Q: What does PBEsol give for HgZn5Se4Te2 [P31m]?
A: The CBM effective mass is 0.06 m_0.

Q: What does r2SCAN give for TiMo5 [Cmmm]?
A: The Debye temperature derived from elastic moduli is 453.6 K.

Q: What does rev-vdW-DF2 give for WVS4 [Cm, No. 8]?
A: The volume per atom is 17 Å³/atom.

Q: What does HISS+SOC give for LaIrPd [Imma, No. 74]?
A: The density of states within about 0.2 eV of the Fermi energy is 0.415 states/eV per atom.

Q: What does PBEsol give for K6AsBi [P-6m2, No. 187] (+1% (10-10) biaxial strain)?
A: The volume per atom is 41 Å³/atom.

Task: estimate the PBEsol result for Nb2Ta5 [R-3m, No. 166].
Answer: density of states within about 0.2 eV of the Fermi energy 1.329 states/eV per atom

Q: What does r2SCAN give for MoRu5 [Cmmm, No. 65] (external pressure of 3 GPa)?
A: The lattice constant a is 3.800 angstrom, the b-axis length is 11.48 angstrom, the lattice constant c is 3.798 angstrom, the volumetric mass density is 12.05 g/cc, the nearest-neighbor distance averaged over all atoms is 2.668 angstrom and the shortest Ru nearest-neighbour distance is 2.656 angstrom.

Task: estimate the HSE06 result for ordered In0.6Ga0.4As0.6Sb0.4 [Imm2, No. 44].
Answer: theoretical smallest direct gap 0.198 eV

Task: estimate the r2SCAN+D3(BJ) result for TiSnTaS6 [P3m1, No. 156].
Answer: lattice constant a 3.481 angstrom, lattice constant c 17.56 angstrom, volumetric mass density 4.865 g/cc, nearest-neighbor distance averaged over all atoms 2.481 angstrom, shortest Ti nearest-neighbour distance 2.434 angstrom and maximum first-shell bond length around titanium 2.438 angstrom

Q: What does r2SCAN give for Pb2Ge3C [Cm, No. 8] (with the lattice vectors of Sn2Ge3C)?
A: The theoretical energy band gap is 0.0 eV.

Task: estimate the HSE06 result for TaHf2S2Se4 [P3m1].
Answer: theoretical energy band gap 0.0 eV

Task: estimate the vdW-DF2 result for VNi2Te6 [C2/m, No. 12].
Answer: density of states within about 0.2 eV of the Fermi energy 0.529 states/eV per atom, spin polarisation near the Fermi level 29.19 % and largest local magnetic moment (spin contribution) 1.977 μB

Q: What does SG4 give for YGaSnSi [P4/mmm, No. 123] (+1% (110) biaxial strain)?
A: The theoretical energy band gap is 0.0 eV.

Task: estimate the PET-OMat-S (machine-learned potential) result for NaLiMoO4 [I-4, No. 82].
Answer: shear modulus (VRH average) 9.65 GPa, Young's modulus E in the Hill approximation 26.07 GPa, second-order elastic constant C11 39.67 GPa, second-order elastic constant C12 21.30 GPa, second-order elastic constant C13 25.99 GPa and second-order elastic constant C33 37.42 GPa

Q: What does r2SCAN give for MoTi3NiSi7 [Pmm2] (on the lattice of MoCo3NiSi7)?
A: The nearest-neighbor distance averaged over all atoms is 2.216 angstrom and the average of the 8 shortest interatomic distances from the Ti site is 2.378 angstrom.

In experiments on Ni3Ge (Pm-3m), the C11 is 263 GPa (L12) and the C12 is 143 GPa (single crystal).
Q: What does LDA give for L12 Ni3Ge [Pm-3m]?
A: The density of states within about 0.2 eV of the Fermi energy is 0.556 states/eV per atom, the mean carrier speed at the Fermi energy is 1.501 10⁵ m/s, the shear modulus (VRH average) is 105.0 GPa, the Young's modulus E in the Hill approximation is 275.5 GPa, the second-order elastic constant C11 is 351.3 GPa and the second-order elastic constant C12 is 191.2 GPa.

Task: estimate the PBEsol result for Rb2MnBr4 [I4/mmm, No. 139] (with the lattice vectors of Rb2MnCl4).
Answer: density of states within about 0.2 eV of the Fermi energy 0.061 states/eV per atom, spin polarisation near the Fermi level -27.33 % and largest local magnetic moment (spin contribution) 4.284 μB

Task: estimate the r2SCAN+D3(BJ) result for C6H4BCl3N2Se [C2/m, No. 12] (external pressure of 4.5 GPa).
Answer: CBM effective mass 2.38 m_0

Task: estimate the MEAM (force field) result for MoPd4 [I4/m, No. 87] (+3% (001) biaxial strain).
Answer: volume per atom 15 Å³/atom

Task: estimate the AM05+SOC result for Ru3Ga [Pm-3m, No. 221].
Answer: density of states within about 0.2 eV of the Fermi energy 1.500 states/eV per atom

Q: What does HSE06 give for ordered Al1.5Ga0.5Se3 [Cm, No. 8]?
A: The lattice constant a is 13.18 angstrom, the b-axis length is 7.084 angstrom, the lattice constant c is 7.108 angstrom, the volumetric mass density is 3.703 g/cc, the nearest-neighbor distance averaged over all atoms is 2.371 angstrom and the lattice parameter β (conventional cell) is 122.4 °.

Task: estimate the LDA result for Ti5Al11 [P4mm] (remark: doubtful: it includes the strain energy of another functional's geometry).
Answer: ΔH_f -0.4 eV per atom

Experimentally, unstrained SrRuO3 (Pnma) has an ordered moment of 1.4 μB (for Ru, neutron powder diffraction).
Task: estimate the vdW-DF-C09 result for tetragonal SrRuO3 [I4/mcm, No. 140] (ε_biax = +2.4% in the (100) plane, all other strains zero).
Answer: density of states within about 0.2 eV of the Fermi energy 0.545 states/eV per atom, spin polarisation near the Fermi level -18.31 % and largest local magnetic moment (spin contribution) 1.155 μB

Q: What does r2SCAN+D3(BJ) give for C18H8N4O2 [C2/m, No. 12] (external pressure of 1 GPa) (remark: doubtful)?
A: The CBM effective mass is 1.36 m_0.